PBE run on trigonal ordered AlP₀.₅As₀.₅ [P3m1, #156], fixed Ga₂PAs cell finished: mean nearest-neighbor separation = 2.421 Å, ⟨dNN⟩ (Al site, 4-fold coordination) = 2.436 Å
r²SCAN run on tetragonal TaWN₂ [P4/mmm, #123], fixed TaNbN₂ cell (remark: doubtful) finished: mean Fermi velocity ⟨vF⟩ = 6.491 10⁵ m/s
PBEsol run on Ga4SeS3, sheet, -0.8% uniaxial strain in its plane, at right angles to a shortest lattice vector finished: total energy per atom referenced to zero strain = 0.549 meV atom⁻¹, uniaxial stress (tension positive) = -0.634 N/m
PBEsol run on Pb3MgSnS5 [I4mm] finished: mean atomic volume = 24 Å³ per atom
revPBE run on MgZn2S2Se [P3m1], +3% biaxial strain in the (0001) plane finished: total energy per atom referenced to zero strain = 13.87 meV atom⁻¹, average in-plane stress (tensile positive) = 3.145 GPa
PBE run on rhombohedral Li₄AuInGe₂ [R3̄m, #166] finished: calculated density = 6.189 g/cm³, mean nearest-neighbor separation = 2.695 Å, lattice parameter a = 4.506 Å, unit cell dimension c = 22.20 Å, ⟨dNN⟩ (Ge site, 14-fold coordination) = 2.949 Å
SCAN run on BaSrHf2O6 [Fm-3m] finished: calculated lowest direct bandgap = 4.230 eV
PET-OMat-S (machine-learned potential) run on orthorhombic HfNiSi₂ [Pmma, #51] finished: minimum optical phonon frequency ω_min at the Γ point (imaginary modes negative) = 90.14 cm-1
PBEsol run on ZrVSe4 [P4/mmm] finished: largest local spin magnetic moment μ_spin = 1.779 Bohr magnetons
GFN1-xTB (tight binding) run on beta-Si3N4 [P63/m], -1% biaxial strain in the (0001) plane finished: calculated lowest direct bandgap = 5.463 eV [measured: unstrained Si3N4 (γ, spinel, Fd-3m): band gap = 5.05 eV (direct)]
PBEsol run on rhombohedral Zr₂Y [R3̄m, #166] finished: mean atomic volume = 25 Å³ per atom
vdW-DF-cx run on wurtzite GaN [P63mc] finished: calculated band gap Eg = 1.8 eV [measured: band gap = 3.39 eV (2H, 300 K)]
LDA run on orthorhombic ordered W₀.₂₅Mo₀.₇₅S₂ [Imm2, #44], biaxially strained by +2.4% in the (010) plane, cell otherwise fixed finished: electron band mass = 0.61 mₑ
MACE-MPA-0 (machine-learned potential) run on hexagonal CuSe finished: formation energy from the elements = -0.1 eV/atom [measured: formation enthalpy = -39.6 kJ/mol, or -0.205 eV per atom (at 298 K, by calorimetry)]
LDA run on monoclinic RbYAl₈ [C2/m, #12], biaxially strained by +1.5% in the (010) plane, cell otherwise fixed finished: total energy per atom referenced to zero strain = 4.306 meV atom⁻¹, average in-plane stress (tensile positive) = 2.165 GPa
PBEsol run on tetragonal InPS₄ [I4̄, #82], -0.75% equibiaxial strain in (100) finished: mean atomic volume = 24 Å³ per atom [measured: unstrained InPS4 (I-4): volume = 23.87 Å³/atom (diffraction)]
PBEsol run on tetragonal Bi₂O₂Se [I4/mmm, #139], +1.5% [001] uniaxial strain finished: mean atomic volume = 19 Å³ per atom [measured: unstrained Bi2O2Se (I4/mmm): volume = 18.49 Å³/atom (diffraction)]
PET-OMat-S (machine-learned potential) run on ζ-Fe2N-type W₂C, -0.8% [001] uniaxial strain (remark: without LO-TO splitting) finished: maximum zone-center phonon frequency (no LO-TO splitting) = 715 cm-1
PBEsol run on cubic SrSnO3 [Pm-3m] finished: minimum optical phonon frequency ω_min at the Γ point (imaginary modes negative) = 60.26 cm-1, mean electronic dielectric constant ε∞ = 4.304, zero-frequency electronic refractive index (directional average) = 2.075, ne − no = 0.000
LAK run on CaH12O6Br2 [P321], -0.5% uniaxial strain along [0001] (remark: doubtful) finished: direction-averaged hole mass mh (harmonic mean) = 1.311 mₑ
PBE run on Co4HfZrSi4 [C2/m], -1.6% biaxial strain in the (001) plane finished: mean atomic volume = 13 Å³ per atom
PBEsol run on MnFePtNi5 [Pmmm] finished: DOS near EF (about ±0.2 eV) = 0.740 states/eV per atom, spin polarization near EF = -34.39 %, largest local spin magnetic moment μ_spin = 3.299 Bohr magnetons
HSE06@PBE run on HfZrCl8 [P2], -1% biaxial strain in the (100) plane finished: calculated lowest direct bandgap = 5.205 eV
r²SCAN run on cubic Sr₂HfPbO₆ [Fm3̄m, #225], under an applied pressure of 1.5 GPa finished: mean atomic volume = 14 Å³ per atom
MACE-MPA-0 (machine-learned potential) run on orthorhombic MgCdZn₂O₄ [Amm2, #38], -1% [100] uniaxial strain finished: mean atomic volume = 14 Å³ per atom
SevenNet-l3i5 (machine-learned potential) run on hexagonal TiO₂ [P6₂22, #180] finished: energy difference ΔE with respect to the P3121 phase = 0.11 meV atom⁻¹
PBE0@PBE run on Zn2Sn3O8 [C2/m], at 3 GPa finished: calculated band gap Eg = 4.1 eV
PBE run on Lu2FeCo3 [P63/mmc] finished: mean atomic volume = 15 Å³ per atom
PBEsol run on tetragonal Cs₂AgGaCl₆ [P4/mmm, #123], under an applied pressure of 3 GPa finished: DOS near EF (about ±0.2 eV) = 0.104 states/eV per atom
PBEsol run on hexagonal CdIn₂GeO₆ [P6̄m2, #187], fixed ZnIn₂GeO₆ cell finished: DOS near EF (about ±0.2 eV) = 0.093 states/eV per atom
PET-OMat-S (machine-learned potential) run on tetragonal ordered GaP₀.₅Sb₀.₅ [P4̄m2, #115] finished: bulk modulus K = 56 GPa
PBEsol run on trigonal Ti₃Ta₂Cu₅ [P3m1, #156] finished: formation energy from the elements = 0.2 eV/atom